{"formula": "TaNbPd6", "sg": "P-6m2", "xc": "LAK", "theoretical bandgap [eV]": 0.00}
{"formula": "YCoGe", "sg": "No. 129", "case": "neutral cobalt-on-yttrium antisite defect, 24-atom supercell, elemental reference states", "xc": "N12", "remark": "doubtful: it includes the strain energy of another functional's geometry", "formation energy E_f [eV]": 3.23}
{"formula": "α-RbN3", "sg": "I4/mcm", "case": "Cs substituting for Rb, 1 in 8", "xc": "GGA-PBEsol", "theoretical max. energy gap near EF [eV]": 4.215, "theoretical E_LUMO − E_HOMO [eV]": 4.215}
{"formula": "Ca2Pt7CuP3", "sg": "No. 119", "case": "neutral phosphorus vacancy (5-fold site), 26-atom supercell, elemental reference states", "xc": "r2SCAN+SOC", "remark": "doubtful: it includes the strain energy of another functional's geometry", "formation energy E_f [eV]": 3.38}
{"formula": "Pt9ZnIn2", "sg": "No. 123", "xc": "r²SCAN", "N(E) within ~0.4 eV of EF [states/eV per atom]": 0.675}
{"formula": "Y2CuS2Te2O14", "sg": "No. 2", "xc": "HSE", "maximum spin magnetic moment on a single atom [μB]": 0.749}
{"formula": "NaZrS2", "sg": "No. 166", "case": "(11-20) facet, film 7.2 angstroms in thickness", "xc": "r2SCAN+SOC", "theoretical bandgap [eV]": 0.00}
{"formula": "stannite copper zinc germanium sulfide", "case": "nickel replacing zinc, 1 in every 4 substituted", "xc": "HSE", "remark": "doubtful", "net μ_spin per cell [μB]": 2}
{"formula": "Hf2SnSe6", "case": "isolated sheet", "xc": "r²SCAN", "E_vac − E_CBM [eV]": 5.65}
{"formula": "Cd2Hg2Zn3Te7", "sg": "No. 8", "xc": "DFT-LDA", "theoretical E_LUMO − E_HOMO [eV]": 0.000}
{"formula": "Cs2SeS2", "sg": "Cmc21", "case": "neutral Se vacancy, 40-atom cell", "xc": "PBEsol0", "theoretical max. energy gap near EF [eV]": 2.591, "theoretical E_LUMO − E_HOMO [eV]": 2.591}
{"formula": "Ti2Ga", "sg": "No. 63", "case": "(001) facet, film 9.1 angstroms in thickness", "xc": "r²SCAN", "surface energy σ [J/m^2]": 1.98}
{"formula": "Ti6Ni2N", "sg": "No. 12", "case": "(100) facet, film 5.0 angstroms in thickness", "xc": "HSE", "remark": "doubtful: the k-mesh, or the interpolation on it, may be too coarse", "N(E) within ~0.2 eV of EF [states/eV per atom]": 0.805}
{"formula": "WTiSiGe3", "sg": "No. 5", "xc": "optB86b-vdW", "remark": "doubtful: it includes the strain energy of another functional's geometry", "E_f [eV atom⁻¹]": -0.21}
{"formula": "Mo2NiAl5", "sg": "No. 123", "case": "manganese replacing molybdenum (next to 12 Al), 1 in every 8 substituted", "xc": "r²SCAN", "spin polarization around the Fermi energy [%]": -34.46, "maximum spin magnetic moment on a single atom [μB]": 3.104}
{"formula": "SrPt2In2", "sg": "P21/m", "xc": "HSE", "theoretical bandgap [eV]": 0.00}
{"formula": "Mg3Pt12Bi", "sg": "P4/mmm", "case": "neutral Pt vacancy (site 5 of 5), 32-atom cell, from the pure elements", "xc": "BLYP", "remark": "doubtful: it includes the strain energy of another functional's geometry", "formation energy E_f [eV]": -0.38}
{"formula": "Sr2PdAg", "sg": "No. 123", "case": "(110) facet, film 7.9 angstroms in thickness", "xc": "GGA-PBEsol", "workfunction [eV]": 2.72}
{"formula": "cesium tetrafluoroarsenate(III)", "sg": "No. 5", "experiment": "CsAsF4 (P21): volume = 21.10 Å³/atom (diffraction)", "xc": "HSE", "mean atomic volume [Å³ per atom]": 22.5}
{"formula": "Hg3Zn2Se5", "sg": "No. 8", "case": "neutral mercury vacancy (site 1 of 3), periodic cell with 30 atoms", "xc": "HSE", "theoretical max. energy gap near EF [eV]": 0.585, "theoretical E_LUMO − E_HOMO [eV]": 0.000}
{"formula": "CaMg4Pd2", "sg": "P42/mnm", "case": "(001) surface, 6.6 Å film", "xc": "r2SCAN+rVV10", "remark": "doubtful", "N(E) within ~0.2 eV of EF [states/eV per atom]": 0.506}
{"formula": "TiTaNb", "sg": "No. 107", "case": "(100) facet, film 4.9 angstroms in thickness", "xc": "MGGAC", "N(E) within ~0.2 eV of EF [states/eV per atom]": 0.999}
{"formula": "MnPdP", "sg": "No. 129", "case": "(100) facet, film 9.1 angstroms in thickness", "xc": "HSE12s", "theoretical bandgap [eV]": 0.00}
{"formula": "Bi4P4TeS3", "sg": "No. 6", "xc": "r²SCAN", "remark": "doubtful: it includes the strain energy of another functional's geometry", "mixing enthalpy with respect to Pnma BiPTe and Pnma BiPS [meV/atom]": 22.49}
{"formula": "Rh6Al2B", "sg": "No. 225", "case": "(111) facet, film 9.0 angstroms in thickness", "xc": "r2SCAN+SOC", "remark": "doubtful", "N(E) within ~0.2 eV of EF [states/eV per atom]": 0.645}
{"formula": "ZnP2", "sg": "Pna21", "case": "(100) surface, 13.8 Å film", "xc": "r²SCAN", "surface energy σ [J/m^2]": 0.61}
{"formula": "TiPt3CuAg", "sg": "No. 6", "xc": "rVV10", "N(E) within ~0.4 eV of EF [states/eV per atom]": 0.442}
{"formula": "ZrWN2", "sg": "No. 187", "case": "neutral nitrogen self-interstitial, periodic cell with 32 atoms", "xc": "r2SCAN+SOC", "N(E) within ~0.4 eV of EF [states/eV per atom]": 0.344}
{"formula": "FeC6N6H8O2", "sg": "No. 12", "xc": "HSE", "theoretical E_LUMO − E_HOMO [eV]": 3.252, "maximum spin magnetic moment on a single atom [μB]": 3.638}
{"formula": "MgIrNiGa", "sg": "No. 216", "case": "cobalt replacing nickel, 1 in every 8 substituted", "xc": "MACE-MPA-0 (machine-learned potential)", "substitution energy E_sub [eV]": 0.43}
{"formula": "Ta3NbIr2Al6", "sg": "No. 156", "xc": "PET-OMat-S (machine-learned potential)", "incompressibility [GPa]": 171}
{"formula": "Mg2Cd2S3Te", "sg": "No. 156", "case": "(11-20) facet, film 4.2 angstroms in thickness", "xc": "HSE", "E_vac − E_CBM [eV]": 3.02}